{"formula": "Ca1 Mg1 O6 W1 Y1", "sg": "Cm, monoclinic", "xc": "SCAN", "theoretical VBM–CBM gap [eV]": 0.00}
{"formula": "Cs3 Cu2 P2 Rb1", "sg": "Pm, monoclinic", "xc": "DFT (PBEsol)", "average volume per atom [A^3/atom]": 30.6}
{"formula": "K1 Li1 Mg1 Se2", "sg": "I-4m2, tetragonal", "xc": "TM", "average volume per atom [A^3/atom]": 24.2}
{"formula": "Ag1 S1 Se1 Y1", "sg": "Cmm2, orthorhombic", "case": "+2.25% strain along the [010] axis, no transverse cell relaxation", "xc": "r2SCAN meta-GGA", "total (electronic + ionic) dielectric constant": 18.5}
{"formula": "NaInSTe", "sg": "Cc", "xc": "r2SCAN meta-GGA", "average electron effective mass [mₑ]": 0.26}
{"formula": "delafossite LaCuO2", "sg": "R-3m, rhombohedral", "case": "+2% [11-20] uniaxial strain", "xc": "SCAN0", "average volume per atom [A^3/atom]": 18.0, "expt.": "unstrained LaCuO2 (R-3m): volume = 18.10 Å³/atom (diffraction)"}
{"formula": "Hg1 Mn1 S2", "sg": "P3m1, trigonal", "xc": "DFT-LDA", "average volume per atom [A^3/atom]": 22.2}
{"formula": "C1 N3 V2 Zr2", "sg": "Pm, monoclinic", "xc": "r2SCAN meta-GGA", "average volume per atom [A^3/atom]": 10.6}
{"formula": "Ag4 Cl2 Cu1 N1", "sg": "Immm, orthorhombic", "xc": "DFT (PBEsol)", "electronic density of states near the Fermi level (within about 0.2 eV) [states/eV per atom]": 0.144}
{"formula": "Rb2LiIrBr6", "sg": "P-3m1", "case": "+2.4% biaxial strain in the (11-20) plane", "xc": "RS-DDH", "theoretical VBM–CBM gap [eV]": 4.35}
{"formula": "As1 Ni1 Te1", "sg": "Pmn2_1, orthorhombic", "xc": "HSE06 hybrid DFT", "theoretical VBM–CBM gap [eV]": 0.00}
{"formula": "Ca2MgCo2", "sg": "Immm", "case": "on the lattice of Ca2MgRh2", "xc": "r2SCAN meta-GGA", "remark": "doubtful", "minimum optical phonon frequency ω_min at the Γ point (imaginary modes negative) [1/cm]": -121.0}
{"formula": "Ag3 Na1 S4 Ti1", "sg": "P-43m, cubic", "xc": "DD-r²SCANH", "theoretical direct band gap [eV]": 3.333}
{"formula": "CaBiSe3", "sg": "C2/m", "xc": "DFT-LDA", "remark": "doubtful: it includes the strain energy of another functional's geometry", "enthalpy of formation [eV per atom]": -0.82}
{"formula": "Ba1 Sr3 Zn2", "sg": "P4mm, tetragonal", "xc": "r2SCAN meta-GGA", "cell parameter a [Å]": 3.997, "c [Å]": 14.60, "theoretical density [g/cm3]": 3.780, "average nearest-neighbour interatomic distance [Å]": 3.385, "shortest center-to-vertex distance in the Sr coordination polyhedron [Å]": 3.348, "maximum first-shell bond length around strontium [Å]": 4.431}
{"formula": "HfNbNi", "sg": "Ima2", "xc": "SevenNet-0 (machine-learned potential)", "bulk modulus B0 [GPa]": 160}